DFT-HSE06 predicts that DyB3O6 in C2/c (remark: 4f levels left out) has a calculated smallest direct band-gap energy Eg,dir of 7.81 eV.
DFT-HSE06 gives Mg3BrCl5 in P63cm a calculated smallest direct band-gap energy Eg,dir of 6.63 eV.
DFT-HSE06 gives NbMoS2Br2 in Imm2 a calculated smallest direct band-gap energy Eg,dir of 1.32 eV.
DFT-HSE06 predicts that sodium manganese oxide (NaMn4O8) in P42/m has a calculated smallest direct band-gap energy Eg,dir of 2.55 eV and a density of 4.45 g cm⁻³.
r2SCAN+U predicts that potassium iron uranium oxide (K2Fe4UO10) in R3 has a calculated smallest direct band-gap energy Eg,dir of 1.76 eV.
DFT-HSE06 predicts that magnesium thorium iodide (Mg2ThI6) in P3m1 has a calculated smallest direct band-gap energy Eg,dir of 1.36 eV.
DFT-HSE06 predicts that half-Heusler LiMgAs has a calculated smallest direct band-gap energy Eg,dir of 2.50 eV, a density of 3.01 g cm⁻³ and a decomposition energy ΔEd (compound minus competing phases) of -86 meV atom⁻¹.
r2SCANh gives ZnGaBS4 in I-4 a calculated smallest direct band-gap energy Eg,dir of 3.83 eV, a density of 3.48 g cm⁻³ and a decomposition energy ΔEd (compound minus competing phases) of 12 meV atom⁻¹.
r2SCAN+U predicts that Fe2B3O6(OH)2 in Cm has a calculated smallest direct band-gap energy Eg,dir of 0.75 eV.
DFT-HSE06 predicts that BiHgAuS3 in Cc has a calculated smallest direct band-gap energy Eg,dir of 2.41 eV.
DFT-HSE06 gives aluminium fluoride in Pm-3m a calculated smallest direct band-gap energy Eg,dir of 10.95 eV. In experiments on AlF3 (R-3c), the band gap is 11.0 eV (approximate value).
DFT-HSE06 predicts that cesium lithium tin arsenide (CsLiSnAs2) in I-4m2 has a calculated smallest direct band-gap energy Eg,dir of 0.75 eV.
DFT-HSE06 gives Mg2BN2Cl in Imm2 a calculated smallest direct band-gap energy Eg,dir of 5.10 eV.
r2SCANh gives ordered Sc0.5Al0.5N in R-3m a calculated smallest direct band-gap energy Eg,dir of 3.78 eV, a density of 4.25 g cm⁻³ and a decomposition energy ΔEd (compound minus competing phases) of 181 meV atom⁻¹.
r2SCANh gives Ra2SiS4 in C2/m a calculated smallest direct band-gap energy Eg,dir of 4.07 eV, a calculated E_gap with SO coupling of 3.88 eV, a density of 5.04 g cm⁻³ and a decomposition energy ΔEd (compound minus competing phases) of 55 meV atom⁻¹.
DFT-HSE06 predicts that orthorhombic magnesium germanium nitride has a calculated smallest direct band-gap energy Eg,dir of 4.14 eV. When MgGeN2 (Pna21) is measured, the band gap is 4.28 eV (film, optical transmittance).